Computed values

Mn₂SiO₄ (#227) by DFT-LDA (remark: not the ground state) => largest single-site spin moment (m_max) 4.230 Bohr magnetons [measured: Mn2SiO4 (tephroite, Pnma): ordered moment 2.56 μB (single crystal, for Mn, 20 K, M1 site, antiferromagnetic component, in applied magnetic field, polarized neutron diffraction)]
TlPbCrF6 (P-31c) by DFT (r2SCAN) => largest single-site spin moment (m_max) 2.870 Bohr magnetons
Co₂RuSi (cobalt ruthenium silicide) (#225), same cell size and shape as Co₂FeSi by DFT (PBE) => largest single-site spin moment (m_max) 1.353 Bohr magnetons
Y₂NiTiO₆ (yttrium nickel titanium oxide) (#123) by DFT (PBE) (remark: not the ground state; doubtful) => largest single-site spin moment (m_max) 0.418 Bohr magnetons
RbKHo₂S₄ (rubidium potassium holmium sulfide) (#12) by hybrid DFT (HSE06) => largest single-site spin moment (m_max) 4.000 Bohr magnetons
triclinic KGdMo₂O₈ by PBE+U => largest single-site spin moment (m_max) 6.840 Bohr magnetons
Eu₂Mg₇F₁₈ (europium magnesium fluoride) (#2) by PBE+U => largest single-site spin moment (m_max) 6.740 Bohr magnetons
crednerite (CuMnO₂), -0.75% [010] uniaxial strain by DFT (PBE) => largest single-site spin moment (m_max) 3.629 Bohr magnetons [measured: CuMnO2 (C2/m): ordered moment 3.03 μB (for Mn, roughly, at 4 K, by neutron diffraction, on a powder)]